DFT results

formula	space group	method	result	observed
orthorhombic Au2TlP2	Cmcm	DFT-r2SCAN	ΔH_f -0.20 eV/atom	-
rhombohedral Rh3In4Ge3	R-3m	DFT-r2SCAN	total magnetic moment per atom 0.00 μB per atom	-
trigonal Ba4Cu2S3	P-3m1	DFT-PBE	calculated density 4.65 g cm⁻³; E_hull (compound itself excluded from the hull) 41 meV per atom; cohesive energy 4.04 eV/atom; electronic density of states at the Fermi level N(E_F) 0.19 per eV per atom	-
monoclinic Na4V2O7	C2/c	DFT-r2SCAN	calculated density 2.64 g cm⁻³; E_hull (compound itself excluded from the hull) 15 meV per atom; cohesive energy 4.97 eV/atom	-
monoclinic Ba13Pd2Pt5	C2/m	r2SCAN+rVV10	volume 43.1 A^3/atom	-
(101)-oriented orthorhombic ReRh surface	Pmma	DFT-r2SCAN	specific surface energy 3.45 J/m^2	-
rhombohedral Sc3AlO6	R-3	PBE0	ΔH_f -3.61 eV/atom	-
MoTe2, doped with 10^20.7 cm⁻³ Nb, grown at 800 °C with anion share 0.3 and 10^0 bar of hydrogen, annealed at 425 °C	-	our DFT code (r2SCAN)	log10 p (cm^-3) 20.70; acceptor ionisation energy 0.0649 eV; decimal logarithm of the solubility in atoms per cubic centimetre 21.10; μ − μ_sat -0.180 eV	-
InAs: the InAs(110) surface with 1 O and 1 Si added, structure f61d92	-	our DFT code (PBEsol)	ΔE vs. initial structure 1.04 eV	-
tetragonal NpCu2Si2	I4/mmm	DFT-r2SCAN	volume 15.9 A^3/atom	-
orthorhombic BaNiSi	Pnma	DFT-r2SCAN	calculated density 4.85 g cm⁻³; E_hull (compound itself excluded from the hull) 54 meV per atom; cohesive energy 4.26 eV/atom; electronic density of states at the Fermi level N(E_F) 0.42 per eV per atom	-
F-terminated Si dimer (one F per Si atom)	-	VASP (PBE, initial state)	Si 2p CLS (left atom) 0.63 eV; Si 2p chemical shift for the right-hand atom 0.63 eV	-
KLa3P2Te2	R-3m	DFT-HSE06	computed E_g^dir 1.25 eV	-
orthorhombic LaNi2Th2N5	Immm	DFT-PBEsol	calculated density 9.76 g cm⁻³; electronic density of states at the Fermi level N(E_F) 0.36 per eV per atom	-
NiAs-type CoSb	-	DFT-r2SCAN	ΔH_f -0.02 eV/atom	formation enthalpy -39.2 kJ/mol (at 298 K, by direct synthesis calorimetry)
Hg dopant in Al6Ga30N36	-	VASP (HSE06 on PBE+U geometries)	hole capture barrier 0.695 eV; electron radiative capture coefficient 0.335 10⁻¹³ cm³/s	-
hexagonal Zr3Nb2Al3	P6_3/mcm	DFT-r2SCAN	ΔH_f -0.42 eV/atom	-
AcPtSn	I41md	r2SCAN+rVV10	volume 27.5 A^3/atom	-
orthorhombic Li5AlO4	Pmmn	DFT-r2SCAN	calculated density 2.26 g cm⁻³; E_hull (compound itself excluded from the hull) 5 meV per atom; cohesive energy 4.67 eV/atom	Li5AlO4 (phase not stated): density 2.22 g/cm³
Pd3Cu/Ir(111) under +2% strain	-	RPBE with the computational hydrogen electrode	oxygen reduction reaction (ORR) overpotential 0.965 V	-
(331)-oriented cubic LiYPd2 surface	Fm-3m	DFT-r2SCAN	specific surface energy 1.10 J/m^2	-
ZrNF	P4/nmm	HSE06+D3	computed E_g^dir 3.49 eV; calculated density 5.35 g cm⁻³; E_hull (compound itself excluded from the hull) 80 meV per atom	-
PdTa2S6	C2/m	r2SCAN+rVV10	computed band gap 0.00 eV	PdTa2S6 (C2/m): band gap 0.82 eV (nanostructure, 3 layers)
tetragonal Tl4UO5	I4/m	DFT-r2SCAN	volume 19.7 A^3/atom	-